Computed values

With HISS, we obtain for Ta₃PbC (#63) a volume per atom of 16.7 Å³ per atom.
With rSCAN, we obtain for HgGaSbTe (R3m) a volume per atom of 32.0 Å³ per atom.
Calculations on C7H9NO2Se (P1) (+1.2% uniaxial strain along [001]) with HSE06+D3 yield a volume per atom of 10.0 Å³ per atom.
With r2SCAN+SOC, we obtain for HgZn₆Se₇ (#160) a volume per atom of 23.6 Å³ per atom.
With PBEsol, we obtain for B19 TiPt (under uniaxial strain of +1.5% in the [010] direction) a volume per atom of 15.2 Å³ per atom. In the lab, unstrained TiPt (Pm-3m) shows a volume of 16.26 Å³/atom (diffraction).
With PBEsol, we obtain for SrAu₄As₄ (#87) a volume per atom of 22.6 Å³ per atom.
Calculations on SrAg2GeS2Se2 (P21212) with PET-OMAD-S (machine-learned potential) yield a volume per atom of 23.3 Å³ per atom.
Calculations on CrV3P4 (Pm) (-2% biaxial strain in the (001) plane) with PET-MAD-S 1.6 (machine-learned potential) yield a volume per atom of 12.5 Å³ per atom.
Calculations on Na2FeC5N6H4O3 (Pnnm) (-2% biaxial strain in the (001) plane) with PBEsol yield a volume per atom of 13.2 Å³ per atom. Experimentally, unstrained Na2FeC5N6H4O3 (Pnnm) has a volume of 13.42 Å³/atom (11 K, diffraction).
With rMS-RPBEl, we obtain for PuIn₂ (#227) a volume per atom of 25.2 Å³ per atom.
Calculations on Sr₄CrFeO₆ (#12) with vdW-DF2 (remark: doubtful) yield a volume per atom of 15.6 Å³ per atom.
Calculations on Hf2Sn3Se10 (C2/m) (-1.5% biaxial strain in the (001) plane) with r2SCAN+D3(BJ) yield a volume per atom of 25.6 Å³ per atom.
With PBEsol, we obtain for Mg₂RuH₆ (#225) (under uniaxial strain of -2% in the [111] direction) a volume per atom of 7.8 Å³ per atom.
With PBEsol, we obtain for RbY₂TlSe₄ (#187) (+2% biaxial strain parallel to (112̄0)) a volume per atom of 29.4 Å³ per atom.
With r2SCAN, we obtain for ordered K₀.₅Rb₂.₅AgBr₂ (#12) (under uniaxial strain of -1.5% in the [100] direction) a volume per atom of 42.2 Å³ per atom.
With r2SCAN, we obtain for α-silver aluminate (under uniaxial strain of -2.4% in the [11̄00] direction) a volume per atom of 10.8 Å³ per atom. When unstrained AgAlO2 (P63/mmc) is measured, the volume is 11.09 Å³/atom (diffraction).
With HSE06, we obtain for Y₂NiO₄ (#139) a volume per atom of 11.9 Å³ per atom.
Calculations on ordered InGaSn₀.₅Ge₀.₅Se₃ (#38) (+2.25% biaxial strain parallel to (001)) with PBEsol yield a volume per atom of 23.6 Å³ per atom.
With optPBE-vdW, we obtain for BaNi₂Ga₅ (#71) a volume per atom of 18.9 Å³ per atom.
Calculations on ZnO (zinc oxide) (#156) with BLYP yield a volume per atom of 12.6 Å³ per atom. In experiments on ZnO (P63mc), the volume is 11.90 Å³/atom (298 K, diffraction).
With r2SCAN, we obtain for NbSn (#139) (under uniaxial strain of -0.8% in the [001] direction) a volume per atom of 22.5 Å³ per atom.
Calculations on CuAuBi2Te6 (Cm) (+0.8% uniaxial strain along [001]) with HSE06 yield a volume per atom of 33.6 Å³ per atom.
Calculations on IrAuS₄ (#10) with PET-MAD-S 1.6 (machine-learned potential) yield a volume per atom of 18.9 Å³ per atom.
Calculations on ordered In₀.₇₅Ga₀.₂₅As₀.₅Sb₀.₅ (#38) (-2% biaxial strain parallel to (010)) with r2SCAN yield a volume per atom of 29.5 Å³ per atom.
With PBEsol, we obtain for Pb4AsSbBr2 (P2/m) a volume per atom of 31.1 Å³ per atom.
Calculations on C2H6Hg2O6S2 (C2/c) (at 4.5 GPa) with MACE-MPA-0+D3(BJ) (machine-learned potential) yield a volume per atom of 11.3 Å³ per atom.
Calculations on VWMoPd (#99) (P4mm ordering, 29% unlike pairs) with PBEsol yield a volume per atom of 14.6 Å³ per atom.
Calculations on Sb4Se4TeS (C2/m) with rev-vdW-DF2 yield a volume per atom of 27.5 Å³ per atom.
With r2SCAN, we obtain for HfNiGa (P-62m) a volume per atom of 15.1 Å³ per atom.
Calculations on Zr₄O₂SbS (#187) with vdW-DF yield a volume per atom of 17.2 Å³ per atom.
With r2SCAN, we obtain for Ca₂Ir₃Pb (#166) a volume per atom of 19.8 Å³ per atom.
With PBEsol, we obtain for Rh₆Pt (#12) (under uniaxial strain of +1.6% in the [010] direction) a volume per atom of 13.8 Å³ per atom.